First-principles data

Calculations on AgAu (P3m1) with DFT-PBEsol yield a bulk resistivity at room temperature of 2.6 μΩ·cm.
With DFT-PBEsol, we obtain for B33 TiNi (Cmcm) a bulk resistivity at room temperature of 33.6 μΩ·cm. When TiNi (martensite, P21/m) is measured, the resistivity is 80 μΩ cm (near-equiatomic alloy, approximate value).
With DFT-PBEsol, we obtain for fluorite-type PtAl2 (Fm-3m) a bulk resistivity at room temperature of 6.8 μΩ·cm.
With DFT-PBEsol, we obtain for rock-salt NbC (external pressure of 5 GPa) a bulk resistivity at room temperature of 16.5 μΩ·cm. In the lab, NbC (Fm-3m) at ambient pressure shows a resistivity of 50 μΩ cm (298 K, approximate value, very pure stoichiometric carbide).
With DFT-PBEsol, we obtain for Ti2AlN (P6_3/mmc) (biaxial ε_∥ = -1%, (0001) plane) a bulk resistivity at room temperature of 17.2 μΩ·cm. In the lab, unstrained Ti2AlN (MAX phase, P63/mmc) shows a resistivity of 35.002 μΩ cm (polycrystal, conductivity of a pellet).
Calculations on Ti2CuAl (P4/mmm) with DFT-r2SCAN yield a bulk resistivity at room temperature of 33.8 μΩ·cm.
Calculations on BaZn (Pm-3m) with DFT-PBEsol (remark: doubtful) yield a bulk resistivity at room temperature of 24.2 μΩ·cm.
Calculations on CrB-type CaSi (Cmcm) (+1.6% biaxial strain in the (001) plane) with DFT-r2SCAN yield a bulk resistivity at room temperature of 40.2 μΩ·cm. Experimentally, unstrained CaSi (CrB type, Cmcm) has a resistivity of 61.8 μΩ cm (300 K, four-point van der Pauw).
With DFT-PBEsol, we obtain for Be (P6_3/mmc) ([0001] axis strained uniaxially by +2.4%) (remark: doubtful) a bulk resistivity at room temperature of 3.9 μΩ·cm. In experiments on unstrained Be (hexagonal, P63/mmc), the resistivity is 4 μΩ cm.
With DFT-PBEsol, we obtain for B1 ScS (biaxial ε_∥ = +2%, (111) plane) (remark: doubtful) a bulk resistivity at room temperature of 32.9 μΩ·cm. Experiment gives unstrained ScS (Fm-3m) a resistivity of 20 μΩ cm (300 K).
With DFT-PBEsol, we obtain for Pt2Al3 (P-3m1) a bulk resistivity at room temperature of 6.2 μΩ·cm.
With DFT-r2SCAN, we obtain for hexagonal close-packed Zn (biaxial ε_∥ = +2.4%, (0001) plane) a bulk resistivity at room temperature of 6.9 μΩ·cm. As measured, unstrained Zn (hcp, P63/mmc) has a resistivity of 5.92 μΩ cm (293 K).